Simulation summary

At the r²SCAN0 level, SrLiP (strontium lithium phosphide) (P63/mmc) shows an atomic volume of 22 Å3/atom.
According to DFT-PBEsol, ordered InP0.5Sb0.5 (P3m1) has an atomic volume of 30 Å3/atom.
According to CHGNet 0.3.0 (machine-learned potential), Mg3S2Te (P-3m1) (uniaxial strain ε = -2% along [11-20]) has an atomic volume of 21 Å3/atom.
In experiments on WC (P-6m2), the volume is 10.32 Å³/atom (diffraction). According to DFT-r2SCAN, hexagonal tungsten carbide (P-6m2) has an atomic volume of 10 Å3/atom.
According to rev-vdW-DF2, Nb2SSeTe2 (P3m1) (ordered P3m1 structure with 27% unlike-atom pairs) has an atomic volume of 24 Å3/atom.
According to DFT-PBEsol, MgCd5S2Te4 (P3m1) has an atomic volume of 31 Å3/atom.
At the DFT-r2SCAN level, LaNiAl (P-6m2) shows an atomic volume of 22 Å3/atom.
At the PET-OMat-S (machine-learned potential) level, the Mn-Nb-Ga compound Mn4NbGa3 (I4/mmm) shows an atomic volume of 13 Å3/atom.